Computed values

formula & symmetry & system & method & remark & top zone-centre optical mode [cm⁻¹] & measured \\
\hline
hexagonal ScPd₂Zn₃ & P6/mmm & - & hybrid DFT (HSE06) & without LO-TO splitting & 284 & - \\
Heusler ZrPd₂Al & Fm3̄m & under biaxial strain of +3% in the (001) plane & hybrid DFT (HSE06) & without LO-TO splitting & 266 & - \\
rhombohedral Cd₅SSeTe₃ & R3m & uniaxial [0001] strain of +1.6%, laterally clamped & DFT (PBEsol) & without LO-TO splitting & 260 & - \\
WMo2 & Fmmm & - & DFT (r2SCAN) & without LO-TO splitting & 241 & - \\
rhombohedral Sc₂Ti₃Ir & R3̄m & - & HISS & without LO-TO splitting & 294 & - \\
Ga & Cmcm & at 9 GPa & DFT (PBEsol) & without LO-TO splitting & 238 & Ga (Cmce) at ambient pressure: highest zone-centre phonon 246 cm⁻¹ (Raman scattering) \\
cubic Zn₆TiO₈ & Fm3̄m & uniaxial [111] strain of +1.5% & DFT (r2SCAN) & without LO-TO splitting & 630 & - \\
perovskite gadolinium scandate & - & uniaxial [100] strain of +2% & DFT (PBEsol) & without LO-TO splitting & 643 & unstrained GdScO3 (Pnma): highest zone-centre phonon 669 cm⁻¹ (single crystal, polarized Raman scattering at room temperature) \\
hexagonal Nb₆As₅P & P6̄2m & - & DFT (PBEsol) & without LO-TO splitting & 347 & - \\
orthorhombic Ba₂GaSi₃ & Pmm2 & - & DFT (PBEsol) & without LO-TO splitting & 423 & - \\
BaEu4Ca & P4/mmm & - & SevenNet-0 (machine-learned potential) & without LO-TO splitting & 109 & - \\
trigonal Zr₃TiV₂C₆ & P3m1 & - & PET-OMAD-S (machine-learned potential) & without LO-TO splitting & 712 & - \\